## Sr2PtPd3Ga4 (P-4m2)
GGA-PBEsol results
mean density of states in a window of roughly ±0.2 eV centred on E_F: 0.593 states/eV per atom

## AgLaPt₂Al₂ (P3̄m1, #164)
SCAN+rVV10 results
formation energy: -1.10 eV per atom

## Cs₂InBiBr₆ (Fm3̄m, #225), ε_biax = +1% in the (001) plane
HSE results
mass per unit volume: 4.131 g/cm^3
mean nearest-neighbour (NN) spacing: 3.158 angstrom
shortest Bi nearest-neighbour distance: 2.855 angstrom
maximum distance from Bi to its first-shell neighbors: 2.869 angstrom
ε_zz (z normal to the (001) plane): -0.233 %

## Fe₄CoNi₁₅ (P4/mmm, #123), uniaxial [110] strain of -1%
r²SCAN results
mean density of states in a window of roughly ±0.4 eV centred on E_F: 0.706 states/eV per atom
spin polarisation near the Fermi level: -59.95 %
highest spin moment of any atom: 3.210 μB
E_strain: 1.074 meV/atom
uniaxial stress (tension positive): -3.309 GPa

## Pb₄Ga₄GeS₁₂ (P4̄2₁c, #114)
evGW0@PBEsol results
computed smallest direct gap: 3.206 eV
observed: band gap 2.28 eV (optical absorption edge)

## CoPtAl6 (P-6m2)
GGA-PBEsol results
computed band gap: 0.00 eV

## TiV₂NbO₈ (P2/m, #10)
r2SCAN+SOC results
mean density of states in a window of roughly ±0.4 eV centred on E_F: 0.414 states/eV per atom
highest spin moment of any atom: 1.443 μB
magnitude of the largest atomic orbital magnetic moment: 0.033 μB

## RuCo3NiAg3 (P1), P1 order with 47% unlike pairs
MACE-MPA-0 (machine-learned potential) results
formation energy: 0.34 eV per atom

## CoPd₄Zn (P4/mmm, #123)
PET-OMat-S (machine-learned potential) results
lowest q = 0 optical phonon frequency ν_opt (minus sign if imaginary): 76.71 cm-1

## Pb2MgSSe2 (I4mm)
GW (G0W0@HSE06) results
computed band gap: 1.86 eV

## TiCoPtAl (Pmma, #51), +1.5% axial strain along [010] at fixed cross-section
vdW-DF-C09 results
mean density of states in a window of roughly ±0.2 eV centred on E_F: 0.710 states/eV per atom

## GaSb
PET-OMAD-S (machine-learned potential) results
atomic volume: 28.5 Å³ per atom

## PtRh₃Al₄ (Im3̄m, #229)
MACE-MPA-0 (machine-learned potential) results
formation energy: -1.06 eV per atom

## ZrP₂O₆H₂ (P3̄m1, #164), (0001) in-plane biaxial strain of +1.6%, no out-of-plane cell relaxation
LDA results
remark: doubtful
hole effective mass (harmonic mean over directions): 1.955 m_e

## NaBaHfNbO₆ (F4̄3m, #216)
GGA-PBEsol results
remark: without LO-TO splitting
top zone-centre optical mode: 867 cm-1

## C12H4N2Se2 (P-1)
SCAN0 results
computed band gap: 1.76 eV